Computed values

LiS<sub>8</sub>Y<sub>5</sub> in I-4, No. 82 was studied in r²SCAN, where its average high-frequency dielectric constant equals 7.054, its n<sub>∞</sub> (orientational average) equals 2.656 and its double refraction (n<sub>e</sub> − n<sub>o</sub>) equals 0.030. GaNi<sub>4</sub>Sc in F-43m, No. 216 was studied in SevenNet-0 (machine-learned potential), where its heat of formation equals -0.5 eV atom⁻¹. V2MoCr in F-43m, no. 216 ((001) in-plane biaxial strain of +3%, no out-of-plane cell relaxation) was studied in HSE06, where its computed energy band gap equals 0.0 eV. Within WC, CuInMg in I4mm, No. 107 is found to have a D(E) averaged from about 0.2 eV below to about 0.2 eV above E<sub>F</sub> of 0.274 states/eV per atom. Within HSE06, AgK<sub>4</sub>RbSb<sub>2</sub> in R-3m, No. 166 is found to have a computed energy band gap of 1.3 eV. Bi<sub>2</sub>MgSr<sub>2</sub> in Cmc2<sub>1</sub>, No. 36 was studied in r²SCAN, where its lattice constant a equals 4.870 Å, its cell parameter along the b axis equals 18.22 Å, its unit-cell parameter c equals 8.106 Å, its D<sub>calc</sub> equals 5.703 g cm⁻³ and its mean NN distance equals 3.118 Å. Within HSE06, ordered NbMo<sub>2.5</sub>W<sub>0.5</sub> in I4/mmm, No. 139 is found to have a D(E) averaged from about 0.4 eV below to about 0.4 eV above E<sub>F</sub> of 0.384 states/eV per atom, a Γ-point frequency of the computational cell's topmost phonon branch of 283.5 1/cm and a formation energy referenced to the P4/mmm phases of NbW<sub>3</sub> and NbMo<sub>3</sub> of -12.99 meV per atom. BaGaPt in P4/nmm, No. 129 was studied in vdW-DF-C09, where its cell volume per atom equals 26 Å^3/atom. ZnTe in F-43m (+1.5% uniaxial strain along [111]) was studied in r²SCAN, where its minimum optical phonon frequency ω<sub>min</sub> at the Γ point (imaginary modes negative) equals 170.8 1/cm, its average κ<sub>L</sub> at room temperature equals 16.92 W/(m K), its κ<sub>L</sub> perpendicular to c at room temperature equals 17.23 W/(m K), its c-axis component of the lattice thermal conductivity tensor at room temperature equals 16.29 W/(m K) and its orientation-averaged phonon thermal conductivity at room temperature for isotopically pure material equals 17.60 W/(m K). Experiment gives unstrained ZnTe (F-43m) a thermal conductivity of 0.18 W/(cm K), or 18 W/(m K) (300 K, lattice part) and a thermal conductivity of 18 W/(m K) (300 K). Experiment gives unstrained ZnTe (cubic, F-43m) a thermal conductivity of 0.18 W/(cm K), or 18 W/(m K) (300 K). Ag<sub>4</sub>AuSn in C2/m, No. 12 was studied in PET-OMat-S (machine-learned potential) (remark: without LO-TO splitting), where its ω<sub>max</sub>(Γ) equals 140 1/cm. AgGaZr in Amm2, No. 38 was studied in HSE12s, where its computed energy band gap equals 0.0 eV. Hf3Pd2Zn in P4mm was studied in PBEsol, where its C<sub>33</sub> equals 178.8 GPa, its C<sub>44</sub> equals 69.33 GPa, its isotropically averaged Drude plasma energy equals 3.086 eV, its in-plane Drude plasma frequency equals 3.518 eV, its Drude plasma frequency for light polarized along c equals 1.954 eV and its direction-averaged ρλ equals 16.50 10⁻¹⁶ Ω m².